compound & space group & case & lab value & functional & remark & result \\
\hline
calcium niobium vanadium oxide (CaNbVO$_{6}$) & P1 & - & - & GGA-PBEsol & - & calculated minimum direct band gap 2.72 eV \\
Cs$_{2}$Rh$_{2}$AuBi$_{2}$ intermetallic & I4/mmm & - & - & r²SCAN & - & volume 32.1 Å^3/atom \\
barium tetrafluoroberyllate (BaBeF$_{4}$) & I4$_{1}$/amd & - & - & r²SCAN+rVV10 & - & ΔE$_{f}$ -3.89 eV/atom \\
AcPt2 & Fd-3m & - & - & r²SCAN & - & ΔE$_{f}$ -1.08 eV/atom \\
phosphorus oxynitride (PON) & Ima2 & - & - & r²SCAN & - & theoretical density 2.54 g/cm^3; cohesive energy 4.92 eV/atom \\
cesium copper molybdenum oxide (CsCuMoO$_{4}$) & F$\bar{4}$3m & - & - & HSE & - & volume 23.3 Å^3/atom \\
rubidium auride (RbAu) & I4$_{1}$/amd & - & - & r²SCAN & - & ΔE$_{f}$ -0.31 eV/atom \\
B$_{3}$BeKN$_{4}$ & P6$_{3}$/mmc & temperature: 300 & - & Boltzmann equation in PET-MAD, on a structure that the potential relaxed and DFT didn't & - & average κ$_{L}$ at room temperature (MLIP, BTE) 18.35 W m-1 K-1; lattice thermal conductivity (LTC) along the highest-LTC direction, MLFF-based BTE, 300 K 26.43 W m-1 K-1; lowest principal lattice thermal conductivity (LTC) at room temperature from a phonon BTE calculation with a machine learning potential (MLP) 2.19 W m-1 K-1; κ$_{ph}$ anisotropy ratio (max/min, 300 K, MLFF + BTE) 12.06; average isotopically pure lattice thermal conductivity at room temperature (BTE, machine-learning potential) 19.95 W m-1 K-1; phonon ⟨Γ/ω⟩ at room temperature (MLIP, BTE) 4.3 % \\
Na2SnS3 & C2/m & - & - & r²SCAN+rVV10 & - & magnetization M 0.00 μB per atom \\
rubidium gold tungsten oxide (Rb$_{7}$Au$_{3}$W$_{2}$O$_{8}$) & P$\bar{3}$m1 & - & - & an optimally tuned hybrid (PBE-based, with a spin-orbit correction) & - & excess of the minimum direct energy gap over E$_{g}$ as predicted by the optimally tuned hybrid 0.92 eV \\
cesium copper sulfide (CsCu$_{2}$S$_{2}$) & Pnnm & - & - & r²SCAN+rVV10 & - & volume 22.2 Å^3/atom \\
Tb$_{3}$Pd$_{4}$In intermetallic & P4/mmm & - & - & r²SCAN & - & theoretical density 10.33 g/cm^3; electronic density of states at the Fermi level N(E$_{F}$) 0.417 per eV per atom \\
terbium magnesium nickel hydride (TbMgNiH$_{4}$) & P2$_{1}$3 & compare: mixture & - & RPBE & 4f levels left out & V$_{0}$ (RPBE) 10.95 Å^3/atom; E$_{form}$ (GGA-RPBE) -0.268 eV/atom \\
HgZnCl4 & P-42c & - & - & DD-r²SCANH with spin-orbit coupling & - & calculated energy gap 5.21 eV \\
calcium manganese arsenide (CaMn$_{5}$As$_{4}$) & P$\bar{3}$m1 & - & - & r²SCAN & - & magnetization M 0.00 μB per atom \\
strontium palladium hydride (SrPdH$_{3}$) & Pm$\bar{3}$m & - & - & HSE & - & ΔE$_{f}$ -0.56 eV/atom \\
HNiSbTi$_{6}$ & Pmm2 & - & - & r²SCAN & - & magnetization M 0.00 μB per atom \\
vacancy-ordered double perovskite cesium tellurium iodide & - & - & - & r²SCAN+rVV10 & - & vdW-corrected r2SCAN ω$_{min}$ over optical modes at Γ and cell-doubling modes 16 cm-1 \\
ordered NaAsSe$_{0.5}$S$_{1.5}$ & P1 & - & - & r²SCAN & - & calculated minimum direct band gap 1.87 eV \\
RbBF4 & F-43m & - & - & r²SCAN+rVV10 & - & theoretical density 2.99 g/cm^3; ΔE vs. competing phases 42 meV per atom; cohesive energy 5.02 eV/atom \\
ClF$_{2}$K & R$\bar{3}$m & - & - & HSE & - & calculated minimum direct band gap 5.81 eV; theoretical density 2.52 g/cm^3; ΔE vs. competing phases 49 meV per atom \\
lanthanum aluminum niobium oxide (LaAlNb$_{2}$O$_{8}$) & P$\bar{3}$m1 & - & - & r²SCAN & - & magnetization M 0.00 μB per atom \\
cesium palladium sulfide (Cs$_{2}$PdS$_{2}$) & Immm & - & - & r²SCAN+rVV10 & - & theoretical density 5.08 g/cm^3; ΔE vs. competing phases -42 meV per atom; cohesive energy 3.52 eV/atom \\
lithium nickel oxide (LiNiO$_{2}$) & C2/m & - & - & derived from harmonic phonons (r²SCAN+U, with PBEsol+U's Born charges) & - & harmonic C$_{V}$ per unit volume at 298 K from r2SCAN with a Hubbard U correction 3.71 MJ/(m³·K) \\
BaMg$_{2}$Sn$_{2}$ intermetallic & P4/nmm & - & - & r²SCAN & - & volume 29.2 Å^3/atom \\
mercury chloride (Hg$_{4}$Cl$_{3}$) & C2/m & - & - & r²SCAN+rVV10 & - & ΔE$_{f}$ -0.62 eV/atom \\
protactinium telluride (Pa$_{3}$Te) & Pm$\bar{3}$m & - & - & r²SCAN & - & volume 23.9 Å^3/atom \\
tungsten(VI) oxide (WO$_{3}$) & I4mm & - & WO3 (P21/c): volume 13.22 Å³/atom (diffraction) & r²SCAN+D4 & - & volume 16.1 Å^3/atom \\
Nb2O4(TeO3) & P212121 & - & - & r²SCAN+D4 & - & magnetization M 0.00 μB per atom \\
TlHfS2 & P63/mmc & - & - & r²SCAN, from the optical spectrum & - & plasma frequency of the conduction electrons 3.47 eV \\
rubidium iridium phosphide (RbIrP) & P4/nmm & - & - & r²SCAN & - & intrinsic (phonon-limited) resistivity along the easy transport direction at room temperature 17.92 μΩ·cm; ρ$_{max}$/ρ$_{min}$ over crystal directions 12.13; ρ$_{ph}$(77 K) from Ziman's formula with r2SCAN 3.75 μΩ·cm; phonon-limited (1/ρ)(dρ/dT) at room temperature from r2SCAN 0.38 % per K; Drude relaxation time at room temperature (r2SCAN) 20.1 fs; r2SCAN plasma frequency 3.07 eV \\
lithium metagermanate (Li$_{2}$GeO$_{3}$) & Pna2$_{1}$ & - & - & r²SCAN & - & largest squared coupling factor of the longitudinal thickness mode 5.3 %; piezoelectric charge coefficient d$_{33}$ along the direction of its maximum 5.9 pC/N; maximum longitudinal piezoelectric constant e$_{33}$ 0.62 C/m2; largest thin-film transverse piezoelectric coefficient e31,f 0.55 C/m2; maximum piezoelectric voltage constant g$_{33}$ 105.4 mV m/N; max. harvester FoM e$_{31}$,f²/ε 5.2 GPa \\